Within EAM (force field), Pt3AuAg [P-1, triclinic] is found to have a mean atomic volume of 15.4 Å³/atom.
ordered ZnS0.75Se0.25 [Amm2, orthorhombic] was studied in MACE-MPA-0+D3(BJ) (machine-learned potential), where its mean atomic volume equals 20.3 Å³/atom.
Co2PtAl [Pmmm, orthorhombic] was studied in SevenNet-l3i5 (machine-learned potential), where its mean atomic volume equals 12.7 Å³/atom.
ordered InSe0.5S0.5 [R3m, rhombohedral] was studied in PBE+D3(BJ), where its mean atomic volume equals 27.7 Å³/atom.
InAl3PAs3 [Pm, monoclinic] was studied in PBE+D3(BJ), where its mean atomic volume equals 23.4 Å³/atom.
LiBeAs [P4/nmm, tetragonal] was studied in vdW-DF-C09 (remark: doubtful: the cell isn't fully relaxed), where its mean atomic volume equals 14.4 Å³/atom. Experimentally, it has a volume of 14.57 Å³/atom (diffraction).
Within GGA-PBE, Au2PbP2 [Cmcm, orthorhombic] is found to have a mean atomic volume of 21.7 Å³/atom. Experimentally, it has a volume of 20.64 Å³/atom (diffraction).
MnFe2 [P-3m1, trigonal] was studied in GGA-PBEsol, where its mean atomic volume equals 10.7 Å³/atom.
Within PET-OMAD-S (machine-learned potential), HfZrSi2SeS [Imm2, orthorhombic] is found to have a mean atomic volume of 17.1 Å³/atom.
Within SevenNet-l3i5+D3(BJ) (machine-learned potential), BiSb5Se2Te7 [Cm, monoclinic] is found to have a mean atomic volume of 30.7 Å³/atom.
Within SevenNet-0 (machine-learned potential), InAlO3 [Cc, monoclinic] is found to have a mean atomic volume of 15.5 Å³/atom.
ZrNb [P2_1/m, monoclinic] was studied in GGA-PBEsol, where its mean atomic volume equals 19.6 Å³/atom.
LiInTa2N4 [F222] was studied in GGA-PBEsol, where its mean atomic volume equals 10.5 Å³/atom.
L12 Pd3Fe [Pm-3m] was studied in SevenNet-0 (machine-learned potential), where its mean atomic volume equals 14.8 Å³/atom.
Cs3AgO [P6_3/mmc, hexagonal] was studied in GGA-PBEsol, where its mean atomic volume equals 38.5 Å³/atom.
Si3CSn2 [Imm2, orthorhombic] was studied in GGA-PBEsol, where its mean atomic volume equals 20.4 Å³/atom.
Within GGA-PBE, Hf2NbZr3C3N3 [P31m] is found to have a mean atomic volume of 12.2 Å³/atom.
Within rigid-ion Morse (force field), ZrGe2O6 [C222] is found to have a mean atomic volume of 20.2 Å³/atom.
fcc Pt was studied in GGA-PBEsol, where its mean atomic volume equals 15.0 Å³/atom. Measurements on Pt (Fm-3m) find a volume of 15.08 Å³/atom (diffraction).
BiCl3 [Pm-3m, cubic] was studied in r²SCAN, where its mean atomic volume equals 39.2 Å³/atom. When BiCl3 (Pna21) is measured, the volume is 27.58 Å³/atom (diffraction).
HgS [P6_3mc, hexagonal] was studied in PET-OMAD-S (machine-learned potential), where its mean atomic volume equals 25.3 Å³/atom. Measurements on HgS (F-43m) find a volume of 25.05 Å³/atom (diffraction).
Within PET-MAD-S 1.6 (machine-learned potential), ordered Ta0.5Nb0.5C [P-6m2, hexagonal] is found to have a mean atomic volume of 13.1 Å³/atom.
Within GGA-PBE, ordered K0.75Na0.25 [Fm-3m, cubic] is found to have a mean atomic volume of 57.6 Å³/atom.
CsLiCl2 [P4/nmm] was studied in GGA-PBE, where its mean atomic volume equals 29.3 Å³/atom.